DFT results

MgGeO2 (#8) by rev-vdW-DF2 → volume 12.1 Å³/atom
SrFe2HfO6 (R3), +2% biaxial strain in the (0001) plane by mBJ → largest spin moment on one atom 4.035 μB
wurtzite gallium nitride (#186), (0001) in-plane biaxial strain of +1% by DFT-PBE (remark: without LO-TO splitting) → top optical phonon 649 cm-1; vs experiment: unstrained GaN (P63mc): highest zone-centre phonon 692 cm⁻¹ (300 K, inelastic x-ray scattering)
MoSSe, 2D form by DFT (LDA) (remark: doubtful) → ionization energy 6.25 eV
Ni7Co2Fe3 (#47), (001) in-plane biaxial strain of -2% by MACE-MPA-0 (machine-learned potential) → volume 11.0 Å³/atom
beta-PtO2 (Pnnm) by SevenNet-l3i5 (machine-learned potential) → volume 11.2 Å³/atom
Fe2Mn2N (#65), uniaxially strained by -0.75% along [001] by DFT (LDA) → density of states within about 0.2 eV of the Fermi level 1.053 states/eV per atom, spin polarisation near the Fermi level -1.11 %, largest spin moment on one atom 2.203 μB
cubic potassium hexabromoselenate (#225) by vdW-DF-cx → volume 31.3 Å³/atom; vs experiment: volume 30.91 Å³/atom (diffraction)
cubic calcium titanate (#221) by DFT-r2SCAN (remark: doubtful) → hole mass (harmonic mean over directions) 1.161 m_e
ZrSe2 (zirconium diselenide) (#164), at the lattice parameters of PtSe2 by PBE+D3(BJ) → lowest optical phonon at the zone centre (negative if imaginary) 189.5 cm⁻¹
ZnHgSTe (R3m) by Stillinger-Weber (force field) → bulk modulus 65 GPa
CuAu-ordered GaAlAs2 (P-4m2) by DFT-PBE → transverse speed of sound in a polycrystal 3.050 km/s, elastic Debye temperature 350.8 K